Calculated properties

AlB3Ga2N2P4 (space group #8) ((001)-plane biaxial strain: +1.5%) was studied in r2SCANh, where its theoretical Eg equals 1.05 eV.
Within r2SCAN+D3(BJ)-ATM, the magnesium yttrium fluoride MgY2F8 (space group #12) (uniaxially strained by -1.5% along [010]) is found to have a theoretical Eg of 8.23 eV.
Within DFT-r2SCAN, A15 trichromium silicide ((111)-plane biaxial strain: -1%) is found to have a theoretical Eg of 0.00 eV. Measurements on unstrained Cr3Si (A15, Pm-3n) find a band gap of 0 eV (metallic, no gap).
Within DFT-HSE06, WMo2Cr intermetallic (space group #44) is found to have a theoretical Eg of 0.00 eV.
Within DD-r2SCANH, Ba2InO3Br (space group P4/nmm) is found to have a theoretical Eg of 4.40 eV.
Pd2Ga2Ge (space group P-3m1) was studied in HISS, where its theoretical Eg equals 0.00 eV.
Within DFT-r2SCAN, ZnAl2Se4 (space group P-42m) (+1.5% uniaxial strain along [110], other dimensions held) is found to have a theoretical Eg of 2.51 eV. In the lab, unstrained ZnAl2Se4 (I-4) shows a band gap of 3.52 eV (13 K, optical energy gap).
CuAl7 intermetallic (space group #2) (in the AgAl7 lattice) was studied in HISS, where its theoretical Eg equals 0.00 eV.
Na5CuO2Te (space group P4/mmm) was studied in GW (G0W0 from HSE06), where its theoretical Eg equals 3.36 eV.
Within DFT-HSE06, BaRh2GeAs (space group I4mm) (+1.5% biaxial strain in the (001) plane) is found to have a theoretical Eg of 0.00 eV.
Within DFT-HSE06, KMg4SbBi2 (space group P4/mmm) (+2.4% uniaxial strain along [001], other dimensions held) is found to have a theoretical Eg of 1.27 eV.
Ca2O2SeTeZn2 (space group #156) was studied in DFT-HSE06, where its theoretical Eg equals 1.85 eV.
the rubidium palladium sulfide Rb2PdS2 (space group #71) (under uniaxial strain of +1% in the [100] direction, other dimensions fixed) was studied in DFT-HSE06, where its theoretical Eg equals 2.23 eV.
BrCl2I3Rb6 (space group #5) was studied in DFT-HSE06, where its theoretical Eg equals 4.91 eV.
wakefieldite (yttrium vanadate) ((001)-plane biaxial strain: -4.5%) was studied in DFT-HSE06, where its theoretical Eg equals 4.47 eV. Experiment gives unstrained YVO4 (I41/amd) an optical gap of 3.7 eV (powder, 295 K, inflection point of the photoluminescence excitation edge).
Within DFT (LDA), YAl intermetallic (space group #63) is found to have a theoretical Eg of 0.00 eV.
the nickel boride NiB4 (space group #166) ((0001)-plane biaxial strain: -2%) was studied in SG4, where its theoretical Eg equals 0.00 eV.
stannite-type Cu2HgSiTe4 was studied in TASK, where its theoretical Eg equals 0.47 eV.
Within HISS, aluminium tetraoxycarbide (space group #36) ((001)-plane biaxial strain: -0.5%) is found to have a theoretical Eg of 5.87 eV.
Within DFT-HSE06, In2Al2P3As (space group R3m) (-1% uniaxial strain along [0001]) is found to have a theoretical Eg of 1.67 eV.
Within DFT-r2SCAN, TiWS2Te2 (space group P-6m2) (+2% uniaxial strain along [11-20], other dimensions held) is found to have a theoretical Eg of 0.00 eV.
Within DFT (LDA), ordered Ge0.25Si0.75 (space group #12) is found to have a theoretical Eg of 0.44 eV.
CsCuK4O2Se (space group #123) (uniaxially strained by +0.75% along [001]) was studied in HISS, where its theoretical Eg equals 3.09 eV.
CaZnAsH (space group R-3m) was studied in DFT-HSE06, where its theoretical Eg equals 1.48 eV.